Formula  Symmetry  System  Method  Remark  E_vac − E_VBM [eV]  measured
(100) TiWO5 surface  Pmn2_1  slab thickness = 7.6 Å  vdW-DF-C09  -  6.79  -
(001) alpha-cristobalite-like CO2 surface  -  slab thickness = 7.1 Å  BLYP  -  9.11  -
(110) B3 ZnO surface  -  slab thickness = 6.5 Å  HSE06@PBE  -  7.52  ZnO (P63mc): ionisation energy 7.92 eV
BiSbSeTe2  P2/m  two-dimensional (2D) nanosheet, 1 layer thick  r²SCAN+rVV10  -  5.31  -
(10-10) wurtzite BN surface  -  slab thickness = 6.6 Å  HSE06  -  6.48  -
Janus SnSSe  -  two-dimensional (2D) nanosheet, 1 layer thick  HSE06@PBE  doubtful  6.83  -
ordered Sb2S1.5Te1.5  Cm  two-dimensional (2D) nanosheet, 3-layer-thick film  revPBE+D3  doubtful  5.50  -
(010) SiO2 surface  Pna2_1  slab thickness = 7.1 Å  HSE06@PBE  -  9.45  SiO2 (amorphous): ionisation energy 9.4 eV
(11-20) ZnHgSSe surface  R3m  slab thickness = 4.1 Å  PBE0@PBE  -  6.74  -
In2AsSb  P3m1  (11-20) surface, 6.7 Å film  HSE06  -  5.38  -
(110) ZnSe surface  -  slab thickness = 9.8 Å  HSE06  -  6.23  ionisation energy 6.82 eV ((110) face)
(11-20) Hf2N2S surface  P6_3/mmc  slab thickness = 7.2 Å  PBE  -  6.24  -
(110) SrCa2F6 surface  Immm  slab thickness = 9.8 Å  PBE  -  7.85  -
BiSbSe2Te  -  two-dimensional (2D) nanosheet  PW91  -  5.61  -
InGaSSe  P3m1  two-dimensional (2D) nanosheet, 4-layer-thick film  optB88-vdW  doubtful  5.64  -
(11-20) KMgAs surface  P6_3mc  slab thickness = 6.7 Å  PBEsol  -  3.79  -